Calculated properties

At the MS2 level, trigonal HgCdSbCl [P3m1] (at 0.5 gigapascals) shows a density of states N(E) averaged over approximately EF ± 0.2 eV of 0.224 states/eV per atom.
According to DFT-PBEsol, rhombohedral ZnHgSTe [R3m] has a density of states N(E) averaged over approximately EF ± 0.2 eV of 0.062 states/eV per atom.
At the PW91 level, MnCoPd3Ni3 [P-4m2] (+3% biaxial strain in the (100) plane, other dimensions held) shows a density of states N(E) averaged over approximately EF ± 0.2 eV of 1.057 states/eV per atom, a spin polarisation in the vicinity of the Fermi level of -64.53 % and a maximum local spin moment of 3.612 μB.
According to DFT-PBEsol, orthorhombic NbTa2HfN4 [Cmmm] (at 6 gigapascals) has a density of states N(E) averaged over approximately EF ± 0.2 eV of 0.375 states/eV per atom.
According to vdW-DF, tetragonal CuF [I4/mmm] has a density of states N(E) averaged over approximately EF ± 0.2 eV of 0.565 states/eV per atom, a mean Fermi speed of 1.711 10⁵ m/s and a maximum local spin moment of 0.000 μB.
At the DFT-PBE level, fcc Pd shows a density of states N(E) averaged over approximately EF ± 0.2 eV of 2.240 states/eV per atom, a mean Fermi speed of 2.811 10⁵ m/s, a modulus of rigidity (Hill average) of 47.76 GPa, a modulus of elasticity (Hill average) of 131.1 GPa, a single-crystal elastic constant C11 of 207.0 GPa and a single-crystal elastic constant C12 of 153.6 GPa. Experiment gives it a shear modulus of 43 GPa (polycrystal), a Young's modulus of 117 GPa (fcc), a C11 of 227.1 GPa (single crystal, 300 K) and a C12 of 176.04 GPa (single crystal, 300 K).
According to LDA (VWN), antifluorite SnMg2 [Fm-3m] has a density of states N(E) averaged over approximately EF ± 0.2 eV of 0.088 states/eV per atom.
At the DFT (LDA) level, tetragonal RuNb3CN2 [I4mm] (at 6 gigapascals) shows a density of states N(E) averaged over approximately EF ± 0.2 eV of 0.574 states/eV per atom.